First-principles data

| compound | space group | theory | remark | E_f [eV per atom] | measured |
|---|---|---|---|---|---|
| beta-RuP4 | P-1 | BLYP | - | -0.4 | - |
| Bi2Mo3O12 | P21/c | r2SCAN+D4 | - | -1.9 | - |
| vysotskite (PdS) | P4_2/m | PBE0 | - | -0.6 | formation enthalpy -75 kJ/mol |
| Ca3Ga3TaSi2O14 | P321 | MS2 | - | -2.7 | - |
| SrO2 | I4/mmm | RPBE | - | -1.7 | formation enthalpy -154 kcal/mol (298 K) |
| B2 FeAl | - | GGA-PBEsol | - | -0.3 | formation enthalpy -50 kJ/mol (thermochemical measurement) |
| D022 TaAl3 | - | AM05 | - | -0.3 | formation enthalpy -95.3 kJ/mol (298 K, Knudsen effusion mass spectrometry) |
| TiFe | Pm-3m | vdW-DF-cx | - | -0.5 | formation enthalpy -45 kJ/mol (298 K, solution calorimetry in liquid Al) |
| orthorhombic Ta3N5 | - | r2SCAN+rVV10, corrected for spin-orbit coupling | - | -1.3 | formation enthalpy -849.8 kJ/mol, or -1.101 eV/atom (powder, high-temperature oxide melt drop solution calorimetry) |
| CdO | Fm-3m | HSEsol | - | -1.1 | formation enthalpy -258.2 kJ/mol, or -1.338 eV/atom (monteponite) |
| Cs3Sb2Br9 | P-3m1 | GGA-PBE | - | -1.2 | - |
| fluorite-type CoSi2 | - | GGA-PBEsol | - | -0.6 | formation enthalpy -24.6 kcal/mol (298 K) |
| Ti2AlC MAX phase | P63/mmc | revTPSS | - | -0.8 | - |
| Pb2V2O5(SeO3)2 | P-1 | vdW-DF-cx | - | -1.6 | - |
| CaZnOS | P6_3mc | rVV10 | - | -2.0 | - |
| NaCl-type NdN | - | PBE+D3 | - | -1.4 | formation enthalpy -1.69 eV/atom (rock salt) |
| bertrandite (Be4Si2O7(OH)2) | - | HSE06+D3 | - | -2.6 | - |
| TlHgCl3 | Pnma | r²SCAN | - | -1.0 | - |
| CuP2 | P2_1/c | r²SCAN | - | -0.2 | formation enthalpy -29 kcal/mol, or -0.419 eV/atom (298 K) |
| demicheleite-(Cl) (BiSCl) | - | vdW-DF-cx | - | -0.8 | formation enthalpy -208 kJ/mol (give or take 0.023, at 298 K, from decomposition pressures) |
| CrF3 | R-3c | GGA-PBEsol | - | -2.6 | formation enthalpy -3.0031 eV/atom (hexagonal, 298 K) |
| rutile (TiO2) | - | rev-vdW-DF2 | - | -3.2 | formation enthalpy -943.9 kJ/mol (298 K, CODATA review of thermochemical data) |
| KCu3S2 | C2/m | GGA-PBE | - | -0.5 | - |
| Sb2O5 | C2/c | r2SCAN+D3 | - | -1.5 | formation enthalpy -1.44 eV/atom (298 K) |
| chalcopyrite ZnGeAs2 | I-42d | PBE+D3 | - | -0.1 | formation enthalpy -73.2 kJ/mol |
| B3 BeTe | - | r2SCAN, corrected for spin-orbit coupling | - | -0.5 | - |
| AsI3 | R-3 | DFT-LDA | it relaxed far from the starting structure | -0.2 | formation enthalpy -58.2 kJ/mol (D0_5, trigonal, 298 K) |
| B1 ZrN | - | PBE+D3 | - | -1.9 | formation enthalpy -365.5 kJ/mol (B1) |
| HoAu2 | I4/mmm | revTPSS | - | -0.8 | - |
| brannerite-type MgV2O6 | C2/m | SCAN | - | -2.7 | formation enthalpy -526.19 kcal/mol, or -2.5353 eV/atom (298 K) |
| Mn5Si3-type Zr5Si3 | P6_3/mcm | HSE | - | -0.9 | formation enthalpy -576.1 kJ/mol, or -0.7464 eV/atom (hexagonal) |
| cotunnite-type PbBr2 | Pnma | rev-vdW-DF2 | - | -0.9 | formation enthalpy -0.9628 eV/atom (orthorhombic, 298 K) |